* LaY2N3 (#164), S incorporated on the N sublattice (SN) (next to 3 La and 3 Y), on 1 of 12 sublattice sites: SevenNet-l3i5 (machine-learned potential) substitution energy E_sub -0.7 eV
* Ga3AlSb4 (#160), Sn incorporated on the Ga sublattice (SnGa) (site 1 of 3), on 1 of 12 sublattice sites: r2SCAN theoretical maximum gap around the Fermi energy 0.273 eV, theoretical electronic gap between occupied and empty levels 0.000 eV
* sulvanite Cu3TaS4, neutral S on the Cu site (SCu), supercell of 32 atoms: r2SCAN theoretical maximum gap around the Fermi energy 1.521 eV, theoretical electronic gap between occupied and empty levels 0.109 eV [expt.: undoped Cu3TaS4 (P-43m): band gap = 2.83 eV (powder, optical spectroscopy)]
* Sn3PbO4, neutral Pb vacancy defect (VPb) in a sheet, vs. pure elements, 32 atoms/cell: PBE+D3(BJ) (remark: doubtful: it includes the strain energy of another functional's geometry) ΔEf 2.8 eV